L12 PdAu₃ in Pm3̄m by PET-OMat-S (machine-learned potential) → polycrystalline longitudinal sound velocity 3.215 km/s, isotropic aggregate VS 1.168 km/s, θD^el 153.0 K
W₂MoGe₃Si₃ in Cm by DFT-PBEsol → lattice parameter a 8.000 Å, unit-cell edge length b 4.602 Å, cell parameter along the c axis 7.983 Å, crystal density 9.995 g/cm^3, ⟨dNN⟩ 2.614 Å, conventional unit cell angle β 120.0 °
Au₂AgBi in P6̄m2, lattice fixed to that of Au₂AgSn by DFT-PBEsol → DOS near EF (about ±0.2 eV) 0.392 states/eV per atom
Sn₂Ge₃Si₃ in Cm by GLLB-SC → computed VBM–CBM gap 0.40 eV
FePtPdNi in Pmmm by PW91 → DOS near EF (about ±0.2 eV) 0.796 states/eV per atom, average Fermi velocity 3.364 10⁵ m/s, spin polarization near the Fermi level -56.18 %, highest spin moment of any atom 3.219 μ_B
GeBi₂S₂Te₂ in Imm2, under 3 GPa by DFT-PBE → maximum first-shell S–neighbour separation r_max 3.059 Å, ΔV/V0 -8.097 %
Pd₄AuCuSn₂ in Amm2 by PET-OMat-S (machine-learned potential) → cell volume per atom 16.6 A^3/atom
Ag₅Ti₂F₁₃ in C2/m, under biaxial strain of +1.5% in the (001) plane by DFT-PBEsol → cell volume per atom 13.6 A^3/atom
Cr₂TeO₆ in P4₂/mnm by LDA+U (remark: not the ground state) → highest spin moment of any atom 2.814 μ_B [experiment: ordered moment 2.5 μB (tetragonal, for Cr, neutron diffraction)]
SnZnO₂ in P3m1, under 12 GPa by DFT-PBEsol → crystal density 6.909 g/cm^3, ⟨dNN⟩ 1.987 Å, shortest interatomic distance involving Sn 2.213 Å
RuPtGeSi in P2₁ by DFT-PBEsol → E_f -0.44 eV/atom
MoSTe, sheet by Stillinger-Weber (force field) (remark: without LO-TO splitting) → highest phonon wavenumber at q = 0 (without LO–TO splitting) 485 cm^-1
GaAlO₃ in P2₁ by GLLB-SC → computed smallest direct gap 6.658 eV [experiment: GaAlO3 (alloy, R-3c): band gap 6.45 eV (film, XPS energy-loss onset)]
ScInAl2As4 in I4/mmm by SevenNet-0 (machine-learned potential) → E_f -0.44 eV/atom
skippenite (Bi2Se2Te) in R-3m by r²SCAN+rVV10 → computed smallest direct gap 0.963 eV [experiment: Bi2Se2Te (alloy, R-3m): band gap 0.25 eV (ARPES at 10-80 K)]
Tl₃VSe₄ in I4̄3m by DFT-PBEsol → computed VBM–CBM gap 1.51 eV
Zr₂VTiSe₈, freestanding sheet by WC → spin polarization near the Fermi level 64.61 %, highest spin moment of any atom 1.388 μ_B
NaBiS2 in R-3m, +1.6% biaxial strain in the (0001) plane, other dimensions held by DFT-PBEsol → directionally averaged hole effective mass (harmonic mean) 0.788 mₑ, E_strain 3.991 meV atom⁻¹, direction-averaged in-plane stress σip (positive for tension) 1.792 GPa
low cristobalite (SiO₂) by DFT-PBEsol → lattice parameter a 5.031 Å, cell parameter along the c axis 7.015 Å, crystal density 2.247 g/cm^3, ⟨dNN⟩ 1.619 Å [experiment: a = 4.971, c = 6.928 Å (296 K, diffraction), density 2.26 g/cm³ (cristobalite, X-ray density, phase in fly ash sintered at 1200 C, X-ray diffraction)]
NiMo in P6̄m2 by DFT-PBEsol → E_f 0.14 eV/atom
fluorite-type NiSi₂, under 12 GPa by DFT-PBE → lattice parameter a 5.318 Å, crystal density 5.072 g/cm^3, ⟨dNN⟩ 2.303 Å, d_min(Si–first shell) 2.303 Å, maximum first-shell Si–neighbour separation r_max 2.303 Å, ΔV/V0 -6.796 % [experiment: NiSi2 (Fm-3m) at ambient pressure: density 4.86 g/cm³; NiSi2 (cubic, Fm-3m) at ambient pressure: a = 5.406 Å]
CoNi2Cu3 in Pmmm, -3% uniaxial strain along [010] by DFT-PBE → DOS near EF (about ±0.2 eV) 0.804 states/eV per atom, spin polarization near the Fermi level -57.63 %, highest spin moment of any atom 1.735 μ_B, E_strain 3.242 meV atom⁻¹, uniaxial stress (+ tensile, − compressive) -2.884 GPa
PtMoSe₄ in P3m1 by GFN1-xTB (tight binding) (remark: doubtful: it relaxed to a cell whose proportions differ from the given one's by over 8%) → cell volume per atom 19.4 A^3/atom
Hf₂TiC₃ in P2/m, under biaxial strain of -3.6% in the (001) plane by DFT-PBEsol → computed VBM–CBM gap 0.00 eV